Calculated properties

## Nb$_4$Fe$_5$Sb$_4$ (space group #215)
r2SCAN results
compression modulus: 160 GPa

## Li$_2$NiFe$_2$O$_5$ (space group #12)
r²SCAN+U results
compression modulus: 148 GPa

## MgSO$_4$·5H$_2$O (space group #2)
r²SCAN+rVV10 results
compression modulus: 41 GPa

## Co5Cu3Be6 (space group P4/mmm)
r2SCAN results
compression modulus: 183 GPa

## Rb$_2$HgP (space group #194)
r²SCAN+rVV10 results
compression modulus: 19 GPa

## Zr11P4S24 (space group C2/m)
r²SCAN+rVV10 results
compression modulus: 34 GPa

## Pd$_2$SnS$_{12}$ (space group #1)
r²SCAN+rVV10 results
compression modulus: 25 GPa

## Fe2TiGa (space group I4/mmm)
r2SCAN results
compression modulus: 127 GPa

## V3BN4 (space group P63mc)
r2SCAN results
compression modulus: 338 GPa

## Ni$_2$B (dinickel boride) (space group #140)
r2SCAN results
compression modulus: 277 GPa
measured: bulk modulus = 236.8 GPa (powder, high-pressure X-ray diffraction)

## KH$_2$PO$_4$ (monopotassium phosphate) (space group #43)
r2SCAN results
compression modulus: 29 GPa
measured: KH2PO4 (tetragonal, I-42d): bulk modulus = 26.7 GPa (single crystal, 293 K, Reuss value from single-crystal elastic constants)

## Rh$_3$Ir$_2$O$_7$ (space group #143)
r2SCAN results
compression modulus: 215 GPa

## Ag$_2$TaSbO$_6$ (space group #74)
r2SCAN results
compression modulus: 146 GPa

## Sc$_2$Rh$_3$In (space group #164)
r2SCAN results
compression modulus: 160 GPa

## Zr$_2$VMo$_5$N$_3$ (space group #123)
r2SCAN results
compression modulus: 258 GPa

## Ni$_3$PtSi$_4$ (space group #11)
r2SCAN results
compression modulus: 184 GPa